{"compound": "Cd₅STe₄", "space_group": "I4̄, no. 82", "method": "PET-OMat-S (machine-learned potential)", "volume [Å³/atom]": 34.1}
{"compound": "ZnYSbS", "space_group": "R3̄m, no. 166", "method": "HSE06+D3(BJ)", "lowest optical phonon at the zone centre (negative if imaginary) [cm⁻¹]": 41.52}
{"compound": "FeRh2In", "space_group": "P4/mmm", "system": "-4.5% uniaxial strain along [100]", "method": "r²SCAN", "lattice constant c [Å]": 6.270, "density [g/cm³]": 10.58, "mean distance to the nearest neighbour [Å]": 2.641, "shortest distance from In to its first shell of neighbours [Å]": 2.766, "longest distance from In to its first shell of neighbours [Å]": 3.197, "mean transverse strain [%]": 1.768}
{"compound": "Pt₂W", "space_group": "I4/mmm, no. 139", "method": "PBEsol", "lowest optical phonon at the zone centre (negative if imaginary) [cm⁻¹]": 76.18}
{"compound": "SiGe", "space_group": "Imm2", "experiment": "Si0.5Ge0.5 (alloy, amorphous): optical gap 1.45 eV (film, hydrogenated a-Si,Ge:H, about 50 at.% Ge, glow discharge, Tauc plot)", "method": "LMBJ", "calculated band gap [eV]": 0.61}
{"compound": "Cu₂Zr₃", "space_group": "I4/mmm, no. 139", "method": "mBEEF", "volume [Å³/atom]": 18.3}
{"compound": "AuPtLa₂", "space_group": "Amm2, no. 38", "method": "r²SCAN", "lattice constant a [Å]": 4.626, "lattice constant b [Å]": 4.005, "lattice constant c [Å]": 11.43, "density [g/cm³]": 10.51, "mean distance to the nearest neighbour [Å]": 3.086}
{"compound": "CoCeGe₃", "space_group": "I4mm, no. 107", "system": "+1% [100] uniaxial strain, lateral dimensions fixed", "method": "PBEsol", "lowest optical phonon at the zone centre (negative if imaginary) [cm⁻¹]": 106.6}
{"compound": "Sn₂GeSi", "space_group": "R3m, no. 160", "method": "PBEsol", "formation energy [eV/atom]": 0.12}
{"compound": "CaCo3B", "space_group": "Pm-3m", "method": "HSE06", "remark": "doubtful", "formation energy [eV/atom]": 0.01}
{"compound": "Zr₂Si", "space_group": "I4/mcm, no. 140", "method": "r²SCAN+SOC", "density of states within about 0.2 eV of the Fermi level [states/eV per atom]": 0.464}
{"compound": "ThMgLi₂Te₄", "space_group": "P2/m, no. 10", "method": "CAM-B3LYP", "calculated band gap [eV]": 4.31}
{"compound": "Li₂NaBrI₂", "space_group": "I4/mmm, no. 139", "system": "under 1 GPa pressure", "method": "r²SCAN+D3(BJ)", "static dielectric constant": 12.2}
{"compound": "Ba2Sr2AsSbCl2", "space_group": "P2/m", "method": "PBEsol", "remark": "without LO-TO splitting", "highest zone-center phonon [cm-1]": 150}
{"compound": "Zr₃NbCN₃", "space_group": "Pmm2, no. 25", "method": "PBEsol", "volume [Å³/atom]": 11.7}
{"compound": "AlGaTe2", "space_group": "P4/mmm", "method": "PBEsol", "volume [Å³/atom]": 24.2}
{"compound": "Rh₃V", "space_group": "Pm3̄m, no. 221", "method": "LDA", "lowest optical phonon at the zone centre (negative if imaginary) [cm⁻¹]": 139.0}
{"compound": "AlGaLa", "space_group": "P6̄m2, no. 187", "method": "HSE06", "remark": "without LO-TO splitting", "highest zone-center phonon [cm-1]": 335}
{"compound": "Cd2HgZnS4", "space_group": "R3m", "method": "PET-MAD-S 1.6 (machine-learned potential)", "remark": "without LO-TO splitting", "highest zone-center phonon [cm-1]": 326}
{"compound": "Zr5MoSi4", "space_group": "P4/m", "method": "r²SCAN+SOC", "formation energy [eV/atom]": -0.88}
{"compound": "CoNi2Fe3", "space_group": "C2/m", "method": "r²SCAN", "remark": "doubtful: it relaxed to a cell whose proportions differ from the given one's by over 8%", "volume [Å³/atom]": 11.3}
{"compound": "Hg2TeSe", "space_group": "P-4m2", "method": "Stillinger-Weber (force field)", "volume [Å³/atom]": 30.8}
{"compound": "BN", "space_group": "F-43m", "system": "+1% biaxial strain in the (111) plane", "experiment": "BN (hexagonal (layered), P63/mmc): smallest direct gap 6.42 eV (film, 300 K, photocurrent excitation spectroscopy)", "method": "HSE06", "calculated smallest direct gap [eV]": 10.41}
{"compound": "Nb₂Pb₃O₈", "space_group": "R3̄m, no. 166", "method": "r²SCAN", "calculated smallest direct gap [eV]": 3.677}
{"compound": "NbZrCN", "space_group": "P4/mmm, no. 123", "method": "PBEsol", "volume [Å³/atom]": 11.4}
{"compound": "GaBr₂I", "space_group": "C2/m, no. 12", "system": "under 2 GPa pressure", "method": "HSE06+BSE", "binding energy of the lowest direct exciton [eV]": 0.964, "energy of the lowest bright exciton [eV]": 2.951, "refractive index at 589 nm with excitons": 2.247}
{"compound": "FeBaSO", "space_group": "P2₁/m, no. 11", "method": "HSE06", "calculated band gap [eV]": 2.77}
{"compound": "Au₃RbTe₂", "space_group": "P3̄m1, no. 164", "method": "LDA", "remark": "doubtful: it relaxed to a cell whose proportions differ from the given one's by over 8%", "hole mass (harmonic mean over directions) [m_e]": 0.271, "shear modulus (Hill average) [GPa]": 9.28, "Young's modulus (Hill average) [GPa]": 23.99, "elastic constant C11 [GPa]": 43.68, "elastic constant C12 [GPa]": 17.25}
{"compound": "MgCa₄Te₅", "space_group": "R3̄m, no. 166", "method": "PBEsol", "calculated band gap [eV]": 1.40}
{"compound": "CdHgS2", "space_group": "C2", "system": "+1.2% biaxial strain in the (010) plane", "method": "HSE12", "calculated band gap [eV]": 1.93}
{"compound": "Ga₂MgSc₃", "space_group": "P4/mmm, no. 123", "system": "same cell size and shape as Sc₃ZnGa₂", "method": "PET-OMAD-S (machine-learned potential)", "lowest optical phonon at the zone centre (negative if imaginary) [cm⁻¹]": 115.8}
{"compound": "Nb4InGa", "space_group": "C2/m", "method": "HSE06", "formation energy [eV/atom]": -0.14}